Computed values

Within r2SCAN+rVV10, K3CrS4 in Fmm2 is found to have a density of 2.30 g/cm³, an energy above competing phases of 87 meV/atom, a cohesive energy of 3.47 eV/atom and a states at Fermi level of 0.57 per eV per atom.
chalcopyrite magnesium germanium arsenide was studied in HSE06, where its net moment equals 0.0 μB/atom.
strontium manganite (SrMnO3) in Pm-3m (start: r²SCAN) was studied in spin-polarised G0W0@r2SCAN, where its margin from the conduction edge up to the lowest empty d level by G0W0 from r2SCAN equals 0.00 eV.
Within r²SCAN, ZrP2O7 in Pnnm is found to have a volume of 16 Å³/atom. When ZrP2O7 (Pbca) is measured, the volume is 14.01 Å³/atom (diffraction).
Within r²SCAN, Np2MgIr3 in P6_3/mmc is found to have a density of 16.25 g/cm³, an energy above competing phases of -7 meV/atom, a cohesive energy of 5.95 eV/atom and a states at Fermi level of 0.83 per eV per atom.
BaCe2ZnS5 in I4/mcm was studied in r²SCAN, where its volume equals 24 Å³/atom. In the lab, it shows a volume of 23.74 Å³/atom (diffraction).
Within PBE, TaMoN2 in P4/mmm is found to have an energy of formation of -0.5 eV/atom.
Within r2SCAN+U, RbV2F6 in Fm-3m is found to have an energy of formation of -3.1 eV/atom.
magnesium iron hexahydride (Mg2FeH6) in Fm-3m was studied in r²SCAN, where its energy to give off H2 equals 0.96 eV per molecule and its mass that the first step gives off as H2 equals 5.47 %.
Gd2Rh6B in Fm-3m was studied in r²SCAN, where its shear modulus equals 79 GPa and its Young's modulus equals 207 GPa.
Co2PtS3 in P-4m2 (transition: Néel) was studied in r2SCAN linear response, where its Curie-Weiss temperature by linear response equals -598 K.
Within r²SCAN, cubic BaMoO3 is found to have an energy of formation of -2.6 eV/atom. As measured, it has a formation enthalpy of -1228 kJ/mol (cubic perovskite, powder, 298.15 K, oxygen bomb calorimetry).
Within HSE06, KScTa2O7 in I-4m2 is found to have a volume of 13 Å³/atom.
La2Ni3Si5 in Ibam was studied in r²SCAN, where its bulk modulus equals 127 GPa.
CaCuF4 in I4/mcm was studied in constrained RPA (on PBEsol's bands without spin), where its ratio of the cost of moving an electron between two ions to its orbitals' spread by hopping equals 17.32, its ratio U/W of the frontier d bands by constrained RPA equals 14.03 and its repulsion U in the frontier d bands by constrained RPA equals 5.9 eV.
NaMgAlP2 in P3m1 was studied in HSE06, where its computed band gap equals 2.2 eV.
Within PBEsol, MgRhGe in P4/nmm is found to have a density of 6.59 g/cm³ and a states at Fermi level of 0.41 per eV per atom.
Within DD-RSH-CAM with spin-orbit coupling, stibnite Sb2S3 in Pnma is found to have a computed band gap of 1.7 eV. As measured, it has a band gap of 1.62 eV.
Within PBE, TiMnPd2Sb2 in I-42d is found to have a largest atomic moment of 4.10 μB, a magnetisation of 0.00 T and a lead of parallel spins over the best other order of -23.3 meV per magnetic atom.
Within PBE, scheelite-type AgTcO4 in I41/a is found to have a volume of 15 Å³/atom. Experiment gives it a volume of 13.84 Å³/atom (100 K, diffraction).
TlGdS2 in R-3m was studied in r2SCAN+rVV10, where its largest atomic moment equals 6.97 μB, its magnetisation equals 0.00 T and its lead of parallel spins over the best other order equals -3 meV per magnetic atom.
Within PBE, Li2Be5H12 in I-4 is found to have a net moment of 0.0 μB/atom.
potassium digermanate (K2Ge2O5) in R3 was studied in DD-RSH-CAM with spin-orbit coupling, where its computed excess of the least direct gap over the band gap by DD-RSH-CAM equals 0.00 eV.
Cs2Zn3Al3P6 in R32 (spin polarization neglected) was studied in r²SCAN, where its density equals 3.83 g/cm³, its cohesive energy equals 3.22 eV/atom and its states at Fermi level equals 0.29 per eV per atom.